Calculated properties

formula, space group, method, remark, volume [Å³/atom], experiment
tetragonal Al4CuRh, No. 97, DFT-PBE, -, 15.3, -
monoclinic Cd6S3Se5Zn2, No. 8, DFT-PBE, -, 26.8, -
rhombohedral MgO6Sn2Zn, No. 146, DFT-PBE, -, 11.8, -
rocksalt HfN, No. 225, MS2, -, 11.4, volume = 11.53 Å³/atom (diffraction)
orthorhombic ScSi4V, No. 22, DFT-PBE, -, 14.6, -
monoclinic Co3MgO4, No. 12, PET-OMat-S (machine-learned potential), not the ground state, 9.8, -
In3Al2GaN6, P31m, DFT (LDA), -, 12.7, -
Ga2PSb, Cm, DFT-PBEsol, -, 24.2, -
orthorhombic Ru2Si3WZr3, No. 38, DFT-PBE, -, 16.3, -
defect chalcopyrite Al2CdTe4, No. 82, PET-OMat-S+D3(BJ) (machine-learned potential), -, 31.7, -
simple cubic Se, No. 221, DFT (r2SCAN), -, 22.2, "Se (P21/c): volume = 29.25 Å³/atom (150 K, diffraction)"
Ge5C, I-4m2, DFT-PBEsol, -, 18.9, -
orthorhombic O3SnSr, No. 62, rigid-ion Morse (force field), -, 13.4, volume = 13.07 Å³/atom (diffraction)
hexagonal ordered SrBr1.5I0.5, No. 187, DFT (LDA), -, 45.4, -
rhombohedral ordered CdSe0.5Te0.5, No. 160, Stillinger-Weber (force field), -, 30.7, -
monoclinic InS, No. 12, PBE+D3(BJ), -, 22.9, InS (Pnnm): volume = 23.29 Å³/atom (diffraction)
zinc-blende GaN, F-43m, WC, -, 11.8, GaN (P63mc): volume = 11.52 Å³/atom (diffraction)
O2Ti(B), -, DFT-PBEsol, -, 11.8, TiO2 (P42/mnm): volume = 10.38 Å³/atom (diffraction)
monoclinic Bi3SbSe3Te3, No. 6, PBE+D3(BJ), -, 30.4, -
tetragonal Na2NbO6Ta, No. 123, DFT (LDA), -, 12.0, -
CdAlGaS4, I-4, DFT-PBEsol, -, 22.1, -
Ni2Pt4Si3, Amm2, DFT-PBEsol, -, 13.5, -
monoclinic Mo2SSeTe6W2, No. 8, optB88-vdW, -, 25.6, -
In2AsN, P4/mmm, DFT-PBEsol, -, 17.9, -